DFT results

GaAl2PSb2 in Imm2 was studied in PBEsol, where its calculated E_gap equals 0.41 eV.
Within MS-B86bl, tetragonal MgPbSSe in P4/mmm, no. 123 is found to have an average volume per atom of 24.6 Å3/atom.
rhombohedral La2Al2S in R-3m, no. 166 was studied in r²SCAN, where its average volume per atom equals 25.8 Å3/atom.
orthorhombic HfTaPdSb3 in I212121, no. 24 was studied in r²SCAN, where its calculated E_gap equals 0.00 eV.
trigonal BaVZnF6 in P312, no. 149 was studied in r²SCAN, where its lowest optical phonon frequency at Γ (imaginary shown as negative) equals 68.43 cm-1.
rhombohedral Ga5PAs3Sb in R3m, no. 160 (uniaxial strain ε = +1.5% along [11-20]) was studied in AM05, where its average volume per atom equals 24.0 Å3/atom.
Ta3Nb2W in Cmmm was studied in PET-MAD-S 1.6 (machine-learned potential) (remark: without LO-TO splitting), where its highest phonon wavenumber at q = 0 (without LO–TO splitting) equals 177 cm-1.
NaLiSc2Te4 in I-4 was studied in LDA, where its hole conductivity effective mass (directional harmonic mean) equals 2.520 mₑ.
tetragonal Ti3Mn2Fe in P4/mmm, no. 123 (under biaxial strain of +3% in the (001) plane, other dimensions fixed) was studied in r²SCAN (remark: doubtful), where its density of states N(E) averaged over approximately EF ± 0.2 eV equals 1.040 states/eV per atom, its spin polarization near EF equals -39.06 %, its largest local spin magnetic moment μ_spin equals 2.724 Bohr magnetons, its strain-induced change in total energy equals 13.14 meV/atom and its mean biaxial stress (tension positive) equals 3.104 GPa.
Within PBEsol0, rhombohedral In3Al2P2As3 in R3m, no. 160 (lattice parameters set to In3Ga2P2As3 values) is found to have a calculated E_gap of 2.12 eV.
rock-salt hafnium(III) nitride ((111) plane strained biaxially by +1%) was studied in r²SCAN, where its calculated E_gap equals 0.00 eV. In experiments on unstrained HfN (Fm-3m), the band gap is 0 eV (a metal, no gap).
Within HSE06, wurtzite InN in P63mc (-3% biaxial strain in the (10-10) plane) is found to have a calculated smallest valence-to-conduction band gap at the same k-point of 0.729 eV. When unstrained InN (P63mc) is measured, the band gap is 0.7 eV (photoluminescence).
Within r²SCAN, Rb2WOCl5 in I4mm (-0.75% uniaxial strain along [001]) is found to have an average transverse strain of 0.240 %.
Mg3Zn2O5 in C2/m (+1.5% biaxial strain in the (010) plane) was studied in HSE06, where its average volume per atom equals 9.7 Å3/atom.
hexagonal HfZrMoN3 in P63mc, no. 186 was studied in HSE06, where its calculated E_gap equals 0.00 eV.
rhombohedral Nb2Ti3Ir in R-3m, no. 166 was studied in SevenNet-0 (machine-learned potential), where its bulk modulus B equals 156 GPa.
Within PET-OMAD-S (machine-learned potential), orthorhombic Be4Te3Se in Amm2, no. 38 is found to have a ΔHf of -0.38 eV/atom.
orthorhombic Mg2CdTe3 in Cmc21, no. 36 was studied in PBEsol, where its ΔHf equals -0.68 eV/atom.
Within PBEsol, tetragonal Pb7SnS8 in P4/mmm, no. 123 is found to have a bulk modulus B of 60 GPa.
BaZn2GaGe in I-4m2 (on the lattice of BaAu2GaGe) was studied in PBEsol, where its calculated E_gap equals 0.00 eV.
hexagonal Zr6GaAl in P-6m2, no. 187 was studied in PET-OMat-S (machine-learned potential), where its shear modulus (VRH average) equals 46.25 GPa, its Young's modulus E in the Hill approximation equals 119.7 GPa, its C11 equals 151.1 GPa, its C12 equals 75.64 GPa, its C13 equals 64.22 GPa and its C33 equals 162.8 GPa.
Within DD-RSH-CAM, cubic beryllium monoxide (BeO) in F-43m, no. 216 ((110) plane strained biaxially by +1%) is found to have a calculated smallest valence-to-conduction band gap at the same k-point of 11.38 eV. In experiments on unstrained BeO (P63mc), the band gap is 10.6 eV.
Within WC, tetragonal InGa2Al in P4/mmm, no. 123 is found to have a ΔHf of 0.07 eV/atom.
Within PBEsol, Y3InS6 in R3 (remark: without LO-TO splitting) is found to have a highest phonon wavenumber at q = 0 (without LO–TO splitting) of 322 cm-1.